DFT results

K2Sb2Al2O7 (space group P-3m1) by r2SCAN+rVV10 => computed bandgap 3.72 eV
tetragonal LaC2 (space group I4/mmm), +2.4% biaxial strain in the (001) plane by PET-OMat-S (machine-learned potential) => average volume per atom 17.9 Å³/atom [experiment: unstrained LaC2 (I4/mmm): volume = 16.95 Å³/atom (diffraction)]
shandite Rh3Sn2S2 (space group R-3m) by DFT (r2SCAN) => average volume per atom 17.8 Å³/atom
Zn2TeSe (space group #115) by DFT (PBEsol) => G_H 25.18 GPa, VRH-averaged elastic modulus E 65.63 GPa, largest normal-mode wavenumber at the simulation cell's Brillouin-zone center 195.9 1/cm, ZnSe–ZnTe mixing energy (F-43m endmembers as reference) 22.82 meV atom⁻¹, Poisson's ratio (Voigt–Reuss–Hill average) 0.303, longitudinal acoustic velocity (polycrystalline average) 3.999 km s⁻¹
ZnGeN2 (space group R-3m), -1.2% biaxial strain in the (0001) plane by DFT (PBEsol) => lattice parameter along the a axis 2.921 Å, c-axis lattice parameter 15.15 Å, density 7.386 g/cc, ⟨d_NN⟩ 2.064 Å, smallest first-neighbour distance of zinc 2.203 Å, d_max from Zn to its first coordination shell 2.203 Å
NbZrC2 (space group #123), 1/1 superlattice by DFT (r2SCAN) => intrinsic resistivity at 300 K 26.3 uOhm cm [experiment: Zr0.5Nb0.5C (alloy, Fm-3m): resistivity = 68 μΩ cm (before irradiation)]
Al4PN3 (space group #160) by PET-OMat-S (machine-learned potential) => average volume per atom 12.6 Å³/atom
antifluorite potassium sulfide by GLLB-SC => effective mass of electrons 0.45 m_0
Co6WTa (space group #187) by DFT (PBEsol) => elastic modulus C33 558.5 GPa, elastic modulus C44 131.7 GPa, Poisson's ratio (Voigt–Reuss–Hill average) 0.284, longitudinal acoustic velocity (polycrystalline average) 6.128 km s⁻¹, v_t (polycrystal) 3.368 km s⁻¹, θ_D from elastic constants 497.7 K
antiperovskite InSc3C (space group #221) by PET-OMAD-S (machine-learned potential) (remark: without LO-TO splitting) => highest phonon wavenumber at q = 0 (without LO–TO splitting) 433 1/cm
ε-zirconium dihydride, P = 15 GPa by DFT (PBEsol) => average volume per atom 8.1 Å³/atom [experiment: ZrH2 (I4/mmm) at ambient pressure: volume = 9.09 Å³/atom (diffraction)]
D022 niobium trialuminide, -2% axial strain in the [110] direction by DFT (PBE) => average volume per atom 15.8 Å³/atom